DFT results

1. rhombohedral BaTiO3 (space group R3m): r2SCAN meta-GGA volume per atom 13.1 Å^3/atom; vs lab value: volume 12.84 Å³/atom (diffraction)
2. Ga5AlPAs5 (space group P3m1): DFT (PBE) volume per atom 23.2 Å^3/atom
3. LiRh2As (lithium rhodium arsenide) (space group Fm-3m), pressure: 3 GPa: r2SCAN meta-GGA volume per atom 12.7 Å^3/atom
4. PbTe (lead telluride) (space group Fm-3m), pressure: 4 GPa: DFT (PBEsol) volume per atom 31.0 Å^3/atom; vs lab value: PbTe (Fm-3m) at ambient pressure: volume 29.18 Å³/atom (diffraction)
5. Zr2P3I3 (space group Pm): PBE+D3(BJ) volume per atom 25.1 Å^3/atom
6. Pt: r2SCAN meta-GGA volume per atom 15.3 Å^3/atom; vs lab value: volume 15.09 Å³/atom (diffraction)
7. HfNb2Mo3N6 (hafnium niobium molybdenum nitride) (space group P3m1), uniaxial strain ∥ [1-100]: +1.5%: DFT (PBEsol) volume per atom 10.4 Å^3/atom
8. TlBPAs (space group R3m), -3% isotropic strain within the (11-20) plane: DFT (PBE) volume per atom 20.4 Å^3/atom